{"compound": "hexagonal Mn1 Mo2 O7", "space_group": "P-6m2", "method": "r2SCAN meta-GGA", "formation energy from the elements [eV atom⁻¹]": -2.04}
{"compound": "cubic Cu2 Sb1", "space_group": "Fm-3m", "method": "r2SCAN+rVV10", "formation energy from the elements [eV atom⁻¹]": 0.16, "measured": "Cu2 Sb1 (P4/nmm): formation enthalpy = -12 kJ/mol (thermochemical compilation)"}
{"compound": "rhombohedral Au3 Cl6 Fe1", "space_group": "R-3", "method": "r2SCAN+U+rVV10", "formation energy from the elements [eV atom⁻¹]": -0.56}
{"compound": "orthorhombic Li1 Ni1 O4 Os1", "space_group": "Imma", "method": "r2SCAN+U", "formation energy from the elements [eV atom⁻¹]": -1.44}
{"compound": "orthorhombic Br2 Pd1", "space_group": "Pnnm", "method": "r2SCAN meta-GGA", "formation energy from the elements [eV atom⁻¹]": -0.41, "measured": "formation enthalpy = -104 kJ/mol (PdCl2 type)"}
{"compound": "orthorhombic Ag2 Ge1 Ra1 Te4", "space_group": "I222", "method": "r2SCAN meta-GGA", "formation energy from the elements [eV atom⁻¹]": -0.60}
{"compound": "CrTi2O5", "space_group": "P-1", "method": "r2SCAN+U", "formation energy from the elements [eV atom⁻¹]": -2.97}
{"compound": "monoclinic Cl4 Mn1 Na1", "space_group": "P2_1/c", "method": "r2SCAN+U", "formation energy from the elements [eV atom⁻¹]": -1.52}
{"compound": "rhombohedral S4 Ta1 Tl3", "space_group": "R3c", "method": "r2SCAN meta-GGA", "formation energy from the elements [eV atom⁻¹]": -0.81}
{"compound": "monoclinic Br1 F1 Hg4 O2", "space_group": "C2", "method": "r2SCAN+D4", "formation energy from the elements [eV atom⁻¹]": -0.57}
{"compound": "triclinic Cu1 Fe2 K3 O5", "space_group": "P1", "method": "r2SCAN+rVV10", "formation energy from the elements [eV atom⁻¹]": -1.56}
{"compound": "trigonal Al2 Mg1 Se4", "space_group": "P3m1", "method": "HSE06 hybrid DFT", "formation energy from the elements [eV atom⁻¹]": -1.09}
{"compound": "hexagonal Hg3 Pt1 Rb1", "space_group": "P6_3/mmc", "method": "r2SCAN+rVV10", "formation energy from the elements [eV atom⁻¹]": -0.18}
{"compound": "inverse Heusler Mn2CoSi", "space_group": "F-43m", "method": "r2SCAN meta-GGA", "formation energy from the elements [eV atom⁻¹]": -0.32}
{"compound": "hexagonal Be3 Cu1 Fe2", "space_group": "P6_3/mmc", "method": "DFT (PBE)", "formation energy from the elements [eV atom⁻¹]": -0.13}
{"compound": "hexagonal Nb1 Sn1 Ti1", "space_group": "P6_3/mmc", "method": "r2SCAN meta-GGA", "formation energy from the elements [eV atom⁻¹]": -0.13}
{"compound": "tetragonal In1 Pd6 Ta1", "space_group": "P4/mmm", "method": "r2SCAN meta-GGA", "formation energy from the elements [eV atom⁻¹]": -0.54}
{"compound": "tetragonal Lu1 O4 Sb1", "space_group": "I4_1/a", "method": "r2SCAN+rVV10", "formation energy from the elements [eV atom⁻¹]": -2.62}
{"compound": "cubic Au1 Mo1 Ti2", "space_group": "Fm-3m", "method": "r2SCAN meta-GGA", "formation energy from the elements [eV atom⁻¹]": -0.29}
{"compound": "orthorhombic Br2 Sn1", "space_group": "Pnnm", "method": "r2SCAN+rVV10", "formation energy from the elements [eV atom⁻¹]": -0.78, "measured": "Br2 Sn1 (Pnma): formation enthalpy = -259 kJ/mol"}
{"compound": "triclinic Al1 Br4 Nb1 Se4", "space_group": "P-1", "method": "r2SCAN+rVV10", "formation energy from the elements [eV atom⁻¹]": -0.87}
{"compound": "triclinic Ca2 O6 Re1 Tc1", "space_group": "P-1", "method": "r2SCAN meta-GGA", "formation energy from the elements [eV atom⁻¹]": -2.38}
{"compound": "cubic Br6 Cs2 Sc1 Tl1", "space_group": "Fm-3m", "method": "r2SCAN+rVV10", "formation energy from the elements [eV atom⁻¹]": -1.82}
{"compound": "monoclinic Rb2 Se5 Sn1 Y2", "space_group": "P2_1/m", "method": "r2SCAN+rVV10", "formation energy from the elements [eV atom⁻¹]": -1.68}